First-principles data

| Formula | Space group | System | Functional | Remark | Result | measured |
|---|---|---|---|---|---|---|
| β-trisilicon tetranitride | P6_3/m | initialized in the P63/m phase | GGA-PBE | - | shear modulus (Hill average) 120.6 GPa; Young's modulus (Hill average) 308.8 GPa; elastic constant C11 404.0 GPa; elastic constant C12 181.7 GPa; elastic constant C13 104.6 GPa | shear modulus = 120 GPa (β, ceramic, sintered with 2 wt% Al2O3 and 6 wt% Y2O3, over 99.5% dense), Young's modulus = 310 GPa (ceramic, hot-pressed, >95% Si3N4), C11 = 438 GPa (β, gas-pressure sintered polycrystal, single-crystal constants derived from X-ray elastic constants via Kröner model, X-ray diffraction), C12 = 195 GPa (single crystal, Brillouin scattering), C13 = 120 GPa (β) |
| AlBi2FeO6 | R3 | biaxial ε∥ = +2.4%, (11-20) plane | revTPSS | doubtful | hole mass (harmonic mean over directions) 2.080 m_e | - |
| GeSiTaTi | Pmmm | biaxial ε∥ = +2.25%, (001) plane | WC | - | density of states within about 0.2 eV of the Fermi level 0.491 states/eV per atom | - |
| Al3LuO6 | R-3 | - | SevenNet-l3i5+D3(BJ) (machine-learned potential) | - | elastic constant C44 91.66 GPa | - |
| Ga2InO6Y | R3 | biaxial ε∥ = +3%, (10-10) plane | HSE06@PBE | - | computed band gap 3.35 eV | - |
| Pt2In3 | P-3m1 | - | PBEsol+SOC | - | density of states within about 0.2 eV of the Fermi level 0.263 states/eV per atom | - |
| titanium(IV) oxide(B) | C2/m | biaxial ε∥ = +2.4%, (010) plane | optB88-vdW | - | volume 12.5 Å³/atom | unstrained TiO2 (P42/mnm): volume = 10.39 Å³/atom (diffraction) |
| MgO3Zn2 | P3m1 | - | rigid-ion Morse (force field) | - | volume 11.8 Å³/atom | - |
| Cu3GaN | Pm-3m | - | PET-OMAD-S (machine-learned potential) | - | volume 12.0 Å³/atom | - |
| α-quartz silicon(IV) oxide | - | - | GGA-PBE | without LO-TO splitting | highest zone-center phonon 1137 cm-1 | highest zone-centre phonon = 1157 cm⁻¹ (1.5 K, infrared reflectivity fit) |
| GeSi2N4 | Cc | -2% uniaxial strain along [001] | HSE06@PBE | - | computed smallest direct gap 5.072 eV | - |
| hexagonal YFO | P6_3/mmc | - | HSE | not the ground state | computed band gap 2.05 eV | YFeO3 (Pnma): band gap = 2.6 eV |
| GeO8Si2Sn | Pmmm | ε = +2.4% along [010], all other strain components zero | HSE06@PBE | - | computed band gap 4.03 eV | - |
| BrKNi2P | I4mm | - | WC | - | density of states within about 0.2 eV of the Fermi level 0.703 states/eV per atom | - |
| indium monophosphide (InP) | I4/mcm | - | GGA-PBEsol | - | volume 20.1 Å³/atom | InP (F-43m): volume = 25.03 Å³/atom (diffraction) |
| NbWS3Se | P3m1 | -2.4% biaxial strain in the (0001) plane | PBE+D3(BJ) | - | lattice constant a 3.179 Å; lattice constant c 12.18 Å; density 7.040 g/cm³; mean distance to the nearest neighbour 2.441 Å; shortest distance from Se to its first shell of neighbours 2.525 Å; longest distance from Se to its first shell of neighbours 2.525 Å | - |